First-principles data

## LaYPtGe (space group Amm2)
PET-MAD-S 1.6 (machine-learned potential) results
remark: without LO-TO splitting
highest optical phonon frequency at Γ: 169 1/cm

## Zn$_2$CdHgS$_3$Se (space group Amm2), (100)-plane biaxial strain: +2.25%
DFT-PBEsol results
remark: without LO-TO splitting
highest optical phonon frequency at Γ: 286 1/cm

## HfNiBi (space group F$\bar{4}$3m), (110)-plane biaxial strain: -3%
DFT-PBEsol results
remark: without LO-TO splitting
highest optical phonon frequency at Γ: 220 1/cm

## FeNbVO$_6$ (space group P1)
DFT-PBEsol results
remark: without LO-TO splitting
highest optical phonon frequency at Γ: 783 1/cm

## Sr$_2$Ni$_2$Ru$_2$Si$_3$Ge (space group C2), (001)-plane biaxial strain: +1.5%
DFT-PBEsol results
remark: without LO-TO splitting
highest optical phonon frequency at Γ: 405 1/cm

## Ga$_3$AlN$_3$As (space group P3m1)
MACE-MPA-0 (machine-learned potential) results
remark: without LO-TO splitting
highest optical phonon frequency at Γ: 640 1/cm

## CsHS (space group P2$_1$/m), in the CsHSe lattice
DFT-PBEsol results
remark: without LO-TO splitting
highest optical phonon frequency at Γ: 2575 1/cm

## BeZnS$_2$ (space group P$\bar{4}$m2), at a pressure of 3 GPa
DFT-PBEsol results
remark: without LO-TO splitting
highest optical phonon frequency at Γ: 589 1/cm

## HHgOF (space group Pnma)
AM05 results
remark: without LO-TO splitting
highest optical phonon frequency at Γ: 3024 1/cm

## NbAs (space group I4$_1$md)
DFT-PBEsol results
remark: without LO-TO splitting
highest optical phonon frequency at Γ: 271 1/cm
experiment: highest zone-centre phonon 268.2 cm⁻¹ (non-centrosymmetric body-centred tetragonal (NbAs type), single crystal, 300 K, polarized micro-Raman)

## Ruddlesden-Popper Sr2TiO4 (space group I4/mmm), +1.5% biaxial strain in the (110) plane
DFT-r2SCAN results
remark: without LO-TO splitting
highest optical phonon frequency at Γ: 551 1/cm
experiment: unstrained Sr2TiO4 (I4/mmm): highest zone-centre phonon 578 cm⁻¹ (powder, Raman)

## CsRbTe (space group P4$_2$/mmc)
DFT (LDA) results
remark: without LO-TO splitting
highest optical phonon frequency at Γ: 102 1/cm

## Sr$_3$Y$_2$Ag$_2$O$_5$Se$_2$ (space group I4/mmm)
DFT-r2SCAN results
remark: without LO-TO splitting
highest optical phonon frequency at Γ: 680 1/cm

## HfSnS$_2$Se$_2$ (space group C2/m)
rVV10 results
remark: without LO-TO splitting
highest optical phonon frequency at Γ: 297 1/cm

## SrBi2HfO6 (space group R3)
SevenNet-l3i5 (machine-learned potential) results
remark: without LO-TO splitting
highest optical phonon frequency at Γ: 595 1/cm

## Pd$_5$In$_2$Cu (space group I4/mmm)
SevenNet-0 (machine-learned potential) results
remark: without LO-TO splitting
highest optical phonon frequency at Γ: 192 1/cm

## Sc$_3$GaN$_4$ (space group Cmmm)
DFT-PBEsol results
remark: without LO-TO splitting
highest optical phonon frequency at Γ: 664 1/cm

## In$_3$GaAlSb$_5$ (space group R3m)
PET-OMAD-S (machine-learned potential) results
remark: without LO-TO splitting
highest optical phonon frequency at Γ: 303 1/cm

## CaYSeS (space group R3m), +1.2% shear, axes [0001] and [1$\bar{1}$00]
DFT-PBEsol results
remark: without LO-TO splitting
highest optical phonon frequency at Γ: 284 1/cm

## Fr$_2$CuAgTiS$_4$ (space group C222), uniaxial strain ε = +2% along [010]
DFT-PBEsol results
remark: without LO-TO splitting
highest optical phonon frequency at Γ: 419 1/cm

## Ti$_2$TaWN$_2$ (space group P4mm)
PET-MAD-S 1.6 (machine-learned potential) results
remark: without LO-TO splitting
highest optical phonon frequency at Γ: 557 1/cm

## BeZn$_2$S$_2$Se (space group P3m1)
DFT-PBEsol results
remark: without LO-TO splitting
highest optical phonon frequency at Γ: 583 1/cm

## Ag2ZnSiO4 (space group Pc), -3% biaxial strain in the (001) plane
DFT-PBEsol results
remark: without LO-TO splitting
highest optical phonon frequency at Γ: 915 1/cm

## Si$_3$H$_{12}$GaN (space group R3m)
HSE06+D3 results
remark: without LO-TO splitting
highest optical phonon frequency at Γ: 2285 1/cm